Simulation summary

## Li₂NbSbO₆ [R3], ordering with R3 symmetry, 77% of pairs unlike
DFT-LDA results
mass per unit volume: 5.194 g cm⁻³
average nearest-neighbor distance ⟨dNN⟩: 1.932 Å
unit-cell parameter a: 5.089 Å
c-axis length: 27.76 Å

## GeHf₅N₈ [I-4]
PET-OMat-S (machine-learned potential) results
mean atomic volume: 14.7 A^3/atom

## ordered W₀.₅Mo₀.₅O₃ [Cmm2], +1% [010] uniaxial strain
SevenNet-l3i5 (machine-learned potential) results
energy relative to the unstrained structure: 0.541 meV per atom
axial stress under uniaxial loading (tensile positive): 1.208 GPa

## ScLuO₃ [P3m1]
DFT (PBE) results
lowest optical-branch frequency at the BZ center (negative for an imaginary mode): 141.5 cm-1
mean electronic dielectric constant ε∞: 4.697
polarization-averaged long-wavelength refractive index: 2.167
birefringence (ne − no): -0.072

## ordered Ge₀.₂Si₀.₈ [R3m], shear strain of +2.25% between the [11-20] and [1-100] directions
DFT (PBEsol) results
remark: doubtful: the gap is so narrow that the bands may be inverted
conduction-band effective mass: 0.28 m_0

## Na2MnGeO5 [P4/nmm]
PBE+U results
net spin moment: 0.00 μ_B/atom

## Cs₂TeCl₆ [Fm-3m]
DFT-LDA results
mass per unit volume: 3.952 g cm⁻³
average nearest-neighbor distance ⟨dNN⟩: 2.753 Å
unit-cell parameter a: 10.06 Å
avg. NN distance at the Cs site (12 neighbors): 3.557 Å
lab value: density = 3.51 g/cm³ (cubic), a = 10.47 Å (K2PtCl6 type (J1_1))

## ordered Mg₀.₅Zn₀.₅Al₂S₄ [F-43m]
DFT (PBE) results
mean atomic volume: 18.8 A^3/atom

## AlBr3 [R-3]
rev-vdW-DF2 results
mass per unit volume: 4.104 g cm⁻³
average nearest-neighbor distance ⟨dNN⟩: 2.515 Å
unit-cell parameter a: 6.347 Å
c-axis length: 18.56 Å
avg. NN distance at the Al site (6 neighbors): 2.516 Å
lab value: AlBr3 (P21/c): density = 3.2 g/cm³ (given as relative density)

## WMoSe4 [P-6m2]
PBE+D3(BJ) results
lowest optical-branch frequency at the BZ center (negative for an imaginary mode): 28.22 cm-1
mean electronic dielectric constant ε∞: 13.71
polarization-averaged long-wavelength refractive index: 3.703

## Ga₃V₃N₈ [Pm], +3% [001] uniaxial strain, lateral dimensions fixed
DFT (PBEsol) results
average nearest-neighbor distance ⟨dNN⟩: 1.828 Å
shortest center-to-vertex distance in the Ga coordination polyhedron: 1.897 Å
distance from gallium to the furthest atom in its first coordination sphere: 2.007 Å

## cubic GeTiO₃
HSE06 hybrid DFT results
theoretical electronic band gap: 3.17 eV

## spinel CuAl₂O₄, in the CuGa₂O₄ lattice
DFT (PBEsol) results
average nearest-neighbor distance ⟨dNN⟩: 1.972 Å
avg. NN distance at the Al site (6 neighbors): 1.963 Å

## VNbC₂ [P-6m2], (0001) biaxial strain, ε = -2%
DFT (PBEsol) results
unit-cell parameter a: 2.967 Å
c-axis length: 5.073 Å
mass per unit volume: 7.208 g cm⁻³
average nearest-neighbor distance ⟨dNN⟩: 2.102 Å
shortest center-to-vertex distance in the V coordination polyhedron: 2.071 Å
distance from vanadium to the furthest atom in its first coordination sphere: 2.071 Å

## wurtzite HgTe [P6₃mc], in the CdTe lattice
PBEsol+D3(BJ) results
θD^el: 130.4 K
lab value: unstrained HgTe (F-43m): Debye temperature = 141.5 K

## L10 FeNi [P4/mmm], (001) biaxial strain, ε = +2%
PET-OMat-S (machine-learned potential) results
mean atomic volume: 11.4 A^3/atom
lab value: unstrained FeNi (P4/mmm): volume = 11.49 Å³/atom (diffraction)